Relaxed structures from a DFT study of vanadium (V, which isn't a vacancy) on Cd's site in CdTe (F-43m)

They can include metastable forms and reference structures, such as a clean host or a free molecule. Learned potentials proposed many of the starting structures, and made any amorphous part.

A periodic cell (Cd26Te27V, charge +3, net moment 2 μB), relaxed in DD-RSH-CAM:
54
Lattice="9.7754 0 -9.7754 0 9.7754 -9.7754 9.7754 9.7754 0" pbc="T T T"
Te 11.315 11.322 -18.012
Te 17.988 17.991 -17.988
Te 14.668 14.65 -17.927
Cd 13.024 9.791 -16.301
Cd 16.299 13.053 -16.293
Te 11.405 8.142 -14.663
Te 8.147 11.393 -14.654
Te 14.663 11.389 -14.662
Te 11.4 14.651 -14.657
Te 17.928 14.651 -14.666
Te 14.664 17.916 -14.663
Cd 6.513 6.528 -13.039
Cd 9.77 9.79 -13.029
Cd 16.301 9.788 -13.024
Cd 13.031 13.052 -13.027
Te 11.406 4.89 -11.406
Te 8.141 8.125 -11.408
Te 14.664 8.139 -11.405
Te 4.897 11.393 -11.402
Te 11.402 11.382 -11.403
Te 8.152 14.648 -11.4
Te 14.659 14.65 -11.397
Te 18.006 11.326 -11.318
Te 11.343 17.992 -11.334
Cd 3.263 6.526 -9.751
Cd 9.774 6.542 -9.775
Cd 6.522 9.79 -9.779
Cd 13.029 9.789 -9.77
Cd 9.775 13.046 -9.774
V 9.771 19.519 -9.779
Cd 6.512 3.268 -9.748
Te 11.398 14.648 -8.15
Te 8.144 4.89 -8.144
Te 4.887 8.142 -8.143
Te 11.407 8.123 -8.143
Te 8.147 11.381 -8.146
Te 14.652 11.39 -8.148
Cd 6.508 0.032 -6.506
Cd 3.257 3.267 -6.517
Cd 9.753 3.271 -6.511
Cd 0.022 6.527 -6.513
Cd 6.511 6.527 -6.509
Cd 13.041 6.532 -6.509
Cd 9.78 9.789 -6.519
Te 4.886 4.873 -4.888
Te 8.146 8.138 -4.885
Te 11.402 11.39 -4.896
Cd 3.272 0.032 -3.267
Cd 0.027 3.269 -3.263
Cd 6.518 3.27 -3.257
Cd 3.265 6.528 -3.264
Cd 9.76 6.53 -3.255
Cd 3.262 3.27 -0.021
Cd 6.517 6.529 -0.017

A periodic cell (Cd26Te27V, charge -3), relaxed in DD-RSH-CAM:
54
Lattice="9.7754 0 -9.7754 0 9.7754 -9.7754 9.7754 9.7754 0" pbc="T T T"
Cd 13.033 13.025 -19.512
Cd 16.34 16.341 -19.532
Te 11.374 11.363 -17.969
Te 18.032 18.004 -18.034
Te 14.685 14.685 -17.935
Cd 16.359 19.497 -16.357
Cd 13.021 9.812 -16.318
Cd 9.832 13.028 -16.311
Cd 16.294 13.045 -16.293
Cd 13.052 16.31 -16.287
Cd 19.53 16.341 -16.34
Te 11.412 8.145 -14.679
Te 8.15 11.406 -14.696
Te 14.668 11.412 -14.667
Te 11.403 14.686 -14.653
Te 17.937 14.683 -14.684
Te 14.674 17.96 -14.67
Cd 9.778 9.79 -13.056
Cd 6.514 6.531 -13.046
Cd 13.033 6.528 -13.03
Cd 16.323 9.811 -13.02
Cd 13.042 13.046 -13.04
Cd 19.519 13.024 -13.031
Cd 9.8 16.343 -13.002
Cd 12.987 19.508 -12.992
Te 11.416 4.868 -11.414
Te 8.154 8.146 -11.411
Te 14.68 8.148 -11.414
Te 4.875 11.408 -11.419
Te 11.41 11.404 -11.411
Te 17.98 11.355 -11.374
Te 8.143 14.665 -11.42
Te 14.654 14.683 -11.397
Te 11.307 18.011 -11.322
V 9.787 0.056 -9.781
Cd 9.786 6.508 -9.783
Cd 6.51 9.79 -9.788
Cd 13.056 9.79 -9.776
Cd 16.319 13.018 -9.834
Cd 9.779 13.05 -9.781
Cd 12.99 16.348 -9.813
Te 8.154 4.867 -8.157
Te 4.881 8.147 -8.156
Te 11.413 8.146 -8.153
Te 8.149 11.405 -8.151
Te 14.696 11.405 -8.152
Te 11.416 14.666 -8.149
Cd 3.28 3.263 -6.526
Cd 6.534 6.526 -6.543
Cd 9.789 9.791 -6.511
Te 4.898 4.9 -4.896
Te 8.148 8.148 -4.892
Te 11.419 11.412 -4.883
Cd 6.522 3.255 -3.275

A periodic cell (Cd26Te27V, charge -3, net moment 4 μB), relaxed in DD-RSH-CAM:
54
Lattice="9.7754 0 -9.7754 0 9.7754 -9.7754 9.7754 9.7754 0" pbc="T T T"
Cd 13.035 13.042 -19.518
Cd 16.321 16.323 -19.54
Te 18.002 17.925 -17.999
Te 11.427 11.395 -17.934
Te 14.679 14.681 -17.924
Cd 16.357 19.511 -16.354
Cd 13.032 9.809 -16.304
Cd 9.83 13.036 -16.315
Cd 16.295 13.047 -16.294
Cd 19.54 16.322 -16.318
Te 11.417 8.144 -14.674
Te 8.156 11.408 -14.689
Te 14.669 11.416 -14.669
Te 11.412 14.681 -14.66
Te 17.923 14.68 -14.677
Te 14.675 17.952 -14.672
Cd 9.783 9.785 -13.053
Cd 6.521 6.53 -13.042
Cd 13.034 6.527 -13.032
Cd 16.308 9.809 -13.033
Cd 13.043 13.047 -13.041
Cd 19.525 13.043 -13.035
Cd 9.797 16.33 -13.014
Cd 12.993 19.523 -12.997
Te 11.416 4.877 -11.414
Te 8.156 8.149 -11.409
Te 14.675 8.147 -11.418
Te 4.881 11.41 -11.413
Te 11.409 11.406 -11.411
Te 17.942 11.394 -11.431
Te 8.146 14.662 -11.42
Te 14.662 14.68 -11.409
Te 11.334 17.964 -11.345
V 9.764 0.104 -9.76
Cd 9.787 6.51 -9.784
Cd 6.513 9.786 -9.784
Cd 13.052 9.785 -9.782
Cd 16.322 13.03 -9.83
Cd 9.779 13.051 -9.781
Cd 13.005 16.334 -9.806
Te 8.155 4.874 -8.156
Te 4.885 8.147 -8.152
Te 11.411 8.149 -8.155
Te 8.15 11.407 -8.152
Te 14.689 11.408 -8.157
Te 11.416 14.664 -8.15
Cd 3.278 3.265 -6.524
Cd 6.532 6.526 -6.539
Cd 13.047 6.531 -6.518
Cd 9.784 9.787 -6.514
Te 4.896 4.898 -4.897
Te 8.145 8.147 -4.895
Te 11.414 11.414 -4.889
Cd 6.52 3.258 -3.274

A periodic cell (Cd26Te27V, charge -2, net moment 3 μB), relaxed in DD-RSH-CAM:
54
Lattice="9.7754 0 -9.7754 0 9.7754 -9.7754 9.7754 9.7754 0" pbc="T T T"
Cd 13.026 13.026 -19.51
Cd 16.307 16.305 -19.53
Te 11.368 11.4 -17.962
Te 17.902 17.948 -17.951
Te 14.657 14.668 -17.914
Cd 6.538 9.774 -16.305
Cd 13.009 9.821 -16.319
Cd 9.819 13.024 -16.303
Cd 16.289 13.051 -16.282
Cd 19.52 16.328 -16.327
Te 11.413 8.138 -14.673
Te 8.157 11.409 -14.661
Te 14.659 11.398 -14.667
Te 11.409 14.67 -14.668
Te 17.929 14.674 -14.664
Te 14.663 17.941 -14.662
Cd 6.518 6.54 -13.035
Cd 13.028 6.515 -13.029
Cd 3.246 9.774 -13.011
Cd 9.785 9.776 -13.042
Cd 16.314 9.813 -13.008
Cd 6.523 13.032 -13.03
Cd 19.504 13.012 -13.007
Cd 13.041 13.051 -13.04
Cd 9.799 16.308 -13.012
Te 11.409 4.868 -11.408
Te 8.157 8.147 -11.393
Te 14.667 8.135 -11.414
Te 17.966 11.348 -11.353
Te 4.892 11.409 -11.395
Te 11.41 11.403 -11.41
Te 8.146 14.658 -11.404
Te 14.661 14.673 -11.4
Te 11.38 17.948 -11.418
Cd 9.776 6.494 -9.773
Cd 6.509 9.777 -9.764
Cd 13.043 9.774 -9.784
Cd 9.776 13.039 -9.774
Cd 16.314 13.016 -9.817
Cd 13.005 16.326 -9.802
V 0.034 9.709 -9.741
Te 11.395 8.144 -8.155
Te 14.663 11.403 -8.155
Te 8.142 4.868 -8.139
Te 4.882 8.137 -8.136
Te 8.141 11.403 -8.139
Te 11.405 14.661 -8.146
Cd 6.525 6.515 -6.517
Cd 13.038 6.54 -6.511
Cd 9.767 9.773 -6.506
Cd 13.033 13.028 -6.516
Te 4.888 4.876 -4.886
Te 8.138 8.137 -4.877
Te 11.394 11.403 -4.885

A periodic cell (Cd26Te27V, charge -3, net moment 4 μB), relaxed in DD-RSH-CAM:
54
Lattice="9.7754 0 -9.7754 0 9.7754 -9.7754 9.7754 9.7754 0" pbc="T T T"
Cd 13.008 13.017 -19.499
Cd 16.318 16.328 -19.517
Te 17.978 17.986 -17.996
Te 11.378 11.363 -17.929
Te 14.662 14.675 -17.919
Cd 13.029 9.812 -16.308
Cd 9.809 13.016 -16.321
Cd 16.295 13.064 -16.273
Cd 19.515 16.338 -16.343
Cd 16.332 19.539 -16.34
Te 11.411 8.13 -14.688
Te 8.149 11.4 -14.677
Te 14.663 11.414 -14.662
Te 11.395 14.671 -14.677
Te 17.945 14.678 -14.657
Te 14.671 17.952 -14.67
Cd 9.79 9.77 -13.055
Cd 6.529 6.546 -13.041
Cd 16.294 9.81 -13.011
Cd 6.521 13.02 -13.026
Cd 19.498 13.002 -12.984
Cd 13.034 13.059 -13.046
Cd 9.793 16.305 -13.011
Cd 13.004 19.521 -12.991
Te 11.402 4.857 -11.399
Te 14.663 8.125 -11.412
Te 8.155 8.155 -11.398
Te 4.869 11.399 -11.391
Te 11.41 11.407 -11.417
Te 17.911 11.364 -11.36
Te 8.135 14.66 -11.398
Te 14.677 14.671 -11.416
Te 11.389 17.893 -11.372
Cd 3.263 6.523 -9.787
Cd 9.777 6.503 -9.774
Cd 6.506 9.778 -9.76
Cd 13.043 9.775 -9.787
Cd 9.774 13.032 -9.776
Cd 16.304 13.032 -9.8
Te 8.143 4.872 -8.142
Te 4.884 8.133 -8.134
Te 11.397 8.153 -8.148
Te 8.139 11.41 -8.131
Te 14.66 11.406 -8.148
Te 11.403 14.659 -8.143
Cd 6.523 6.513 -6.505
Cd 13.033 6.54 -6.512
Cd 9.761 9.77 -6.495
Cd 13.014 13.021 -6.506
Te 4.884 4.863 -4.885
Te 8.135 8.138 -4.86
Te 11.388 11.391 -4.854
Cd 3.245 6.507 -3.261
V 0.068 0.04 -0.068
